First-principles data

IrPtGe (F-43m, no. 216) was studied in HSE06 (remark: without LO-TO splitting), where its ω_max(Γ) equals 247 cm⁻¹.
Within SevenNet-0 (machine-learned potential), ZnRhF6 (R-3, no. 148) (+2.4% (0001) biaxial strain) (remark: without LO-TO splitting) is found to have an ω_max(Γ) of 588 cm⁻¹.
Ba2CaS3 (P-3m1, no. 164) was studied in r²SCAN (remark: without LO-TO splitting), where its ω_max(Γ) equals 273 cm⁻¹.
CdGaAsS (R3m, no. 160) was studied in r²SCAN (remark: without LO-TO splitting), where its ω_max(Γ) equals 312 cm⁻¹.
Within GGA-PBEsol, CaAg2Sn3 (P6/mmm, no. 191) (remark: without LO-TO splitting) is found to have an ω_max(Γ) of 175 cm⁻¹.
Within GGA-PBEsol, Nb2TaMo (Pmmm, no. 47) (remark: without LO-TO splitting) is found to have an ω_max(Γ) of 238 cm⁻¹.
Within r²SCAN, Sr3Ga2O6 (I4/mmm) (remark: without LO-TO splitting) is found to have an ω_max(Γ) of 652 cm⁻¹.
SnGe (P3m1) (-0.75% biaxial strain in the (11-20) plane) was studied in GGA-PBEsol (remark: without LO-TO splitting), where its ω_max(Γ) equals 250 cm⁻¹.
Ca2LaBiO6 (C2/m, no. 12) was studied in GGA-PBEsol (remark: without LO-TO splitting), where its ω_max(Γ) equals 623 cm⁻¹.
Within MACE-MPA-0 (machine-learned potential), FeCo2AlC (P4/mmm, no. 123) (remark: without LO-TO splitting) is found to have an ω_max(Γ) of 586 cm⁻¹.
Within GGA-PBEsol, HfRhPtIn (I-4m2) (remark: without LO-TO splitting) is found to have an ω_max(Γ) of 187 cm⁻¹.
Ti2GaN (R3m, no. 160) was studied in r²SCAN (remark: without LO-TO splitting), where its ω_max(Γ) equals 596 cm⁻¹.
Cs2VMnF6 (Fm-3m) (on the lattice of Rb2VMnF6) was studied in PBEsol+U (remark: without LO-TO splitting), where its ω_max(Γ) equals 490 cm⁻¹.
Ge2S3 (R-3, no. 148) (under uniaxial strain of -2% in the [0001] direction) was studied in r²SCAN+rVV10 (remark: without LO-TO splitting), where its ω_max(Γ) equals 311 cm⁻¹.
Sr2CN2Cl2 (C2/m, no. 12) was studied in GGA-PBEsol (remark: without LO-TO splitting), where its ω_max(Γ) equals 2045 cm⁻¹.
ordered BaSe0.75Te0.25 (I4/mmm, no. 139) (under uniaxial strain of +1% in the [110] direction) was studied in GGA-PBEsol (remark: without LO-TO splitting), where its ω_max(Γ) equals 132 cm⁻¹.
In2S3 (R-3c, no. 167) (-0.5% (10-10) biaxial strain) was studied in GGA-PBEsol (remark: without LO-TO splitting), where its ω_max(Γ) equals 337 cm⁻¹. In experiments on unstrained In2S3 (tetragonal defect spinel, I41/amd), the highest zone-centre phonon is 367 cm⁻¹ (Raman scattering).
Within GGA-PBEsol, Ti2CuAl (P4/mmm, no. 123) (remark: without LO-TO splitting) is found to have an ω_max(Γ) of 368 cm⁻¹.
Pb2HgZn3Te6 (P3m1, no. 156) was studied in r²SCAN (remark: without LO-TO splitting), where its ω_max(Γ) equals 173 cm⁻¹.
Within r²SCAN+D3(BJ)-ATM, KRhO2 (P-3m1, no. 164) (remark: without LO-TO splitting) is found to have an ω_max(Γ) of 513 cm⁻¹.
Within r²SCAN, Ba2SH2 (P-3m1, no. 164) (external pressure of 8 GPa) (remark: without LO-TO splitting) is found to have an ω_max(Γ) of 883 cm⁻¹.
Within r²SCAN, B5PAsSb3 (R3m) (-1.5% biaxial strain in the (10-10) plane) (remark: without LO-TO splitting) is found to have an ω_max(Γ) of 780 cm⁻¹.
Within HSE06+D3(BJ), Cu2SiO3 (Cmc21, no. 36) (+1.6% (100) biaxial strain) (remark: without LO-TO splitting) is found to have an ω_max(Γ) of 1116 cm⁻¹.
Within GGA-PBEsol, AuCu3Li4 (P4/mmm, no. 123) (remark: without LO-TO splitting) is found to have an ω_max(Γ) of 469 cm⁻¹.
AuRhO2 (R-3m, no. 166) was studied in r²SCAN (remark: doubtful: two programs disagree under PBEsol; without LO-TO splitting), where its ω_max(Γ) equals 646 cm⁻¹.
KInS3 (Cmc21, no. 36) was studied in PET-OMAD-S (machine-learned potential) (remark: without LO-TO splitting), where its ω_max(Γ) equals 429 cm⁻¹.
Within PET-MAD-S 1.6 (machine-learned potential), chalcopyrite ZnSiN2 (+3% equibiaxial strain in (110), other strain components zero) (remark: without LO-TO splitting) is found to have an ω_max(Γ) of 828 cm⁻¹.
Within Stillinger-Weber (force field), Cd3ZnSTe3 (P3m1, no. 156) (remark: without LO-TO splitting) is found to have an ω_max(Γ) of 341 cm⁻¹.
RbMgBi (P4/nmm, no. 129) (-0.75% (110) biaxial strain) was studied in GGA-PBEsol (remark: without LO-TO splitting), where its ω_max(Γ) equals 244 cm⁻¹.
Within HSE06, NaCoO2 (P4/nmm, no. 129) (remark: not the ground state; doubtful: two programs disagree under PBEsol; without LO-TO splitting) is found to have an ω_max(Γ) of 836 cm⁻¹. Experimentally, NaCoO2 (alpha, three-layer hexagonal cell, R-3m) has a highest zone-centre phonon of 586.4 cm⁻¹ (powder, 300 K, Raman).
Within MACE-MPA-0 (machine-learned potential), Ga3Al2P2Sb3 (R3m, no. 160) (remark: without LO-TO splitting) is found to have an ω_max(Γ) of 357 cm⁻¹.
Within PBE0, K2SeCl4 (I4/mmm, no. 139) (remark: without LO-TO splitting) is found to have an ω_max(Γ) of 271 cm⁻¹.